{"compound": "wurtzite AlP", "space_group": "P63mc", "system": "+3% uniaxial strain along [11-20]", "method": "GFN1-xTB (tight binding)", "E(ε) − E(0) [meV/atom]": 5.645, "axial stress under uniaxial loading (tensile positive) [GPa]": 2.715}
{"compound": "Pd2Ni2SiGe3", "space_group": "Pm", "system": "+3% uniaxial strain along [100]", "method": "MACE-MPA-0 (machine-learned potential)", "E(ε) − E(0) [meV/atom]": 3.641, "axial stress under uniaxial loading (tensile positive) [GPa]": 2.630}
{"compound": "zirconium tin nitride Zr3Sn3N8", "space_group": "P-6", "system": "10 GPa", "method": "HSE06@PBE", "calculated band gap [eV]": 2.11}
{"compound": "cobalt nickel silicide Co3NiSi8", "space_group": "C2/m", "system": "-2.4% uniaxial strain parallel to [001]", "method": "GFN1-xTB (tight binding)", "E(ε) − E(0) [meV/atom]": 2.963, "axial stress under uniaxial loading (tensile positive) [GPa]": -2.938}
{"compound": "tungsten molybdenum tin selenide WMo2SnSe8", "space_group": "P-6m2", "method": "vdW-DF-cx", "N(E) within ~0.4 eV of E_F [states/eV per atom]": 0.197}
{"compound": "Sc2GaN3", "space_group": "P-3m1", "system": "+1% biaxial strain in the (0001) plane, other dimensions held", "method": "HSE06", "calculated direct band gap [eV]": 3.247}
{"compound": "CuAu-type CuInS2", "system": "+2% uniaxial strain parallel to [100]", "method": "PBE", "remark": "without LO-TO splitting", "top zone-centre optical mode [cm-1]": 285, "experimental value": "unstrained CuInS2 (I-42d): highest zone-centre phonon = 328 cm⁻¹ (infrared spectroscopy)"}
{"compound": "intermetallic LaPdCdCu", "space_group": "F-43m", "method": "SevenNet-l3i5 (machine-learned potential)", "heat of formation [eV atom⁻¹]": -0.43}